Computed values

Crystal & Symmetry & Case & Functional & Remark & Result & measured \\
\hline
tetragonal Sr₂TiMnO₆ & No. 123 & (001)-plane biaxial strain: -1.6% & SCAN & not the ground state & net magnetization 0.30 Bohr magnetons per atom & - \\
rhombohedral SrGeO₃ & No. 155 & pressure: 20 GPa & MACE-MPA-0 (machine-learned potential) & - & cell volume per atom 11.7 Å^3/atom & SrGeO3 (C2/c) at ambient pressure: volume 15.91 Å³/atom (293 K, diffraction) \\
orthorhombic La₃Pb₇ & No. 65 & - & r2SCAN+rVV10 & doubtful: it includes the strain energy of another functional's geometry & enthalpy of formation -0.63 eV per atom & - \\
tetragonal Ti₄Ni₃P₈ & No. 115 & (001)-plane biaxial strain: -0.8% & DFT (PBE) & - & cell volume per atom 13.6 Å^3/atom & - \\
monoclinic In₂BiSbS₄ & No. 12 & - & PET-OMat-S (machine-learned potential) & - & G_VRH 17.42 GPa; E_VRH 46.20 GPa; Poisson's ratio (Voigt–Reuss–Hill average) 0.326; longitudinal wave velocity of the polycrystalline aggregate 3.517 km s⁻¹; vt (polycrystal) 1.786 km s⁻¹; θD from the mean sound velocity 200.7 K & - \\
orthorhombic CoPt₂Ni & No. 65 & (100)-plane biaxial strain: +1.5% & DFT (PBEsol) & not the ground state & d_max from Pt to its first coordination shell 2.724 Å; relative change in the (100) interplanar spacing -1.067 % & - \\
RbLaAsCl & R3m & +0.5% biaxial strain in the (0001) plane & SevenNet-0 (machine-learned potential) & - & cell volume per atom 34.5 Å^3/atom & - \\
tetragonal AlSb & No. 123 & - & DFT (r2SCAN) & - & density of states within about 0.2 eV of the Fermi energy 0.519 states/eV per atom; mean Fermi velocity ⟨vF⟩ 13.22 10⁵ m/s & - \\
monoclinic In₂Te₃ & No. 9 & - & HSE06@PBE & - & computed Eg 1.14 eV & In2Te3 (sphalerite, high-temperature, F-43m): band gap 1.0 eV (298 K, approximate) \\
monoclinic Hf₂Sn₂S₇Se & No. 8 & uniaxial [001] strain of +3% & mBJ & - & computed minimum direct band gap 0.839 eV & - \\
tetragonal HfZrB₂ & No. 123 & - & PET-MAD-S 1.6 (machine-learned potential) & - & C44 81.06 GPa; Poisson's ratio (Voigt–Reuss–Hill average) 0.250; longitudinal wave velocity of the polycrystalline aggregate 5.821 km s⁻¹; vt (polycrystal) 3.359 km s⁻¹; θD from the mean sound velocity 456.1 K & - \\
orthorhombic Ga₄AsSb₃ & No. 65 & cell parameters taken from In₄AsSb₃ & DFT (PBEsol) & - & density of states within about 0.2 eV of the Fermi energy 0.523 states/eV per atom & - \\
B1 YS & - & - & PET-OMat-S (machine-learned potential) & - & cell volume per atom 21.1 Å^3/atom & volume 20.65 Å³/atom (diffraction) \\
tetragonal Pb₂ZrTiO₆ & No. 107 & (001)-plane biaxial strain: -2.4% & DFT (PBEsol) & - & reciprocal of the direction-averaged inverse hole effective mass 0.481 mₑ; strain-induced change in total energy 9.374 meV/atom; direction-averaged in-plane stress σip (positive for tension) -3.968 GPa & - \\
monoclinic Na₂Be₂O₃ & No. 14 & - & HSE06@PBE & - & computed minimum direct band gap 6.183 eV & - \\
monoclinic Ta₂N₂PI & No. 7 & - & DFT (PBE) & - & density of states within about 0.4 eV of the Fermi energy 0.367 states/eV per atom & - \\